HSE06 gives CuLiO (I4/mmm, #139) a calculated bandgap energy of 2.29 eV. HSE06 predicts that BiCuIn₂Sn (P3m1, #156) has a V/N of 25.9 Å^3/atom. LDA predicts that BeGeN2 (I-42d) has a calculated minimum vertical band gap of 3.130 eV. When BeGeN2 (Pmc21) is measured, the band gap is 4.9 eV (powder, diffuse reflectance). PBEsol gives C₂SiTi (P4̄m2, #115) (-0.5% axial strain in the [110] direction) a strain-induced change in total energy of 0.075 meV/atom and a σ (uniaxial, tension positive) of -0.364 GPa. OFR2 gives AlScZr (I4mm, #107) a V/N of 20.6 Å^3/atom. optB88-vdW predicts that Ga₂MgSrZn (I4̄m2, #119) has a ΔEf of -0.45 eV atom⁻¹. DD-r2SCANH gives C₄Si₃Ti (P4̄m2, #115) (under 8 GPa) a calculated bandgap energy of 1.89 eV. MS1 gives AgBaGa₃ (I4mm, #107) a ΔEf of -0.42 eV atom⁻¹. PBEsol gives PbFCl-type BaBrF (remark: without LO-TO splitting) a highest optical phonon frequency at Γ of 262 cm⁻¹. PBEsol gives Ba2MgAlBO6 (R3m) a mean electronic dielectric constant ε∞ of 3.700 and a directionally averaged long-wavelength refractive index of 1.924. r2SCAN gives TiRu3RhAl3 (Amm2) an electron-phonon resistivity at 300 K of 8.7 μΩ·cm. PBEsol predicts that Al₃Ta (P4/mmm, #123) (remark: without LO-TO splitting) has a highest optical phonon frequency at Γ of 296 cm⁻¹. r2SCAN predicts that ZnV2O6 (Amm2) (+1% biaxial strain in the (001) plane) (remark: without LO-TO splitting) has a highest optical phonon frequency at Γ of 1078 cm⁻¹. In experiments on unstrained ZnV2O6 (C2/m), the highest zone-centre phonon is 914 cm⁻¹ (powder, Raman). HSE06 predicts that CdSSb₄Tl₄ (R3m, #160) has a ΔEf of -0.03 eV atom⁻¹. DD-RSH-CAM predicts that AcHgIO₆ (P312, #149) (+1% equibiaxial strain in (101̄0)) has a calculated bandgap energy of 4.68 eV. HSE06+D3 gives AlBr2I (P-1) (at 6 GPa) a calculated minimum vertical band gap of 3.874 eV. r2SCAN gives In6NPSb4 (Pmm2) a V/N of 29.5 Å^3/atom. PBEsol predicts that ordered Mg₀.₄Cd₀.₆S₀.₄Te₀.₆ (Imm2, #44) has a ΔEf of -0.67 eV atom⁻¹. PET-OMAD-S (machine-learned potential) predicts that AgPd₂V (P4/mmm, #123) has a Voigt–Reuss–Hill shear modulus of 65.01 GPa, a Young's modulus (Voigt–Reuss–Hill average) of 172.8 GPa, a second-order elastic constant C11 of 282.8 GPa, a second-order elastic constant C12 of 87.91 GPa, a second-order elastic constant C13 of 137.3 GPa and a second-order elastic constant C33 of 228.6 GPa. PBEsol predicts that NbAl (P21/m) has an average DOS within approximately ±0.2 eV of the Fermi level of 0.574 states/eV per atom, an average Fermi velocity of 3.929 10⁵ m/s, a Voigt–Reuss–Hill shear modulus of 63.08 GPa, a Young's modulus (Voigt–Reuss–Hill average) of 166.2 GPa, a polycrystalline Poisson's ratio ν (Hill average) of 0.317 and a polycrystalline P-wave velocity of 6.238 km s⁻¹. PBEsol predicts that ordered In₀.₂Al₀.₈N (R3m, #160) has a bulk modulus of 183 GPa. r2SCAN predicts that Ga2CS (I-42d) (remark: doubtful: two programs disagree under PBEsol) has a unit-cell parameter a of 5.072 Å, a lattice constant c of 9.810 Å, an avg. NN distance rNN of 2.086 Å, a shortest C–neighbor distance in the first coordination shell of 1.977 Å and a distance from carbon to the furthest atom in its first coordination sphere of 1.977 Å. LAK gives Ba₃In₂O₅Se (P4/mmm, #123) (remark: doubtful: it includes the strain energy of another functional's geometry) a ΔEf of -2.40 eV atom⁻¹. PET-OMat-S (machine-learned potential) gives BeMgZn2S4 (P-42m) (-1.5% biaxial strain in the (100) plane) a strain-induced change in total energy of 2.602 meV/atom and an average in-plane stress (tensile positive) of -1.466 GPa.